GGA-PBEsol gives CaNaAuGeS4 [C2] (-4.5% biaxial strain in the (010) plane, other dimensions held) a directional harmonic mean hole mass ⟨1/m$_{h}$*⟩⁻¹ of 0.782 m_e and a mean in-plane stress (negative in compression) of -5.533 GPa.

r²SCAN predicts that Ni3In2Te2 [C2/m] has a density of states N(E) averaged over approximately E$_{F}$ ± 0.2 eV of 0.447 states/eV per atom.

PBEsol+SOC predicts that Cs3TiF6 [I4/mmm] has a total magnetic moment per atom of 0.10 μB per atom.

GW (G0W0 from r2SCAN) predicts that ZnBa$_{2}$S$_{3}$ [Pnma] (+1.6% isotropic strain within the (001) plane) has a calculated direct band gap of 3.245 eV. In experiments on unstrained ZnBa2S3 (Pnma), the band gap is 3.18 eV (powder, optical absorption spectrum).

revM11 predicts that SnZnCu$_{2}$O$_{4}$ [P$\bar{1}$] (C2/m site ordering) has a calculated VBM–CBM gap of 7.83 eV.

DD-r2SCANH gives HfLa$_{2}$MgO$_{6}$ [R3] (in the MgY$_{2}$HfO$_{6}$ lattice) a strong-absorption onset (α = 10 μm⁻¹) of 7.481 eV, a spectral reflectance at 589 nm of 11.62 %, a refractive index n (λ = 589 nm) of 2.034, an extinction coefficient at 589 nm of 0.000, a refractive index n (λ = 193 nm) of 2.429 and an extinction coefficient at 193 nm of 0.000.

DD-r2SCANH gives CoHfLiGe [F$\bar{4}$3m] (in the LiHfIrGe lattice) a total magnetic moment per atom of 0.00 μB per atom.

rMS-RPBEl gives MoV$_{2}$Ge$_{2}$ [P4/mbm] a density of states N(E) averaged over approximately E$_{F}$ ± 0.2 eV of 0.819 states/eV per atom.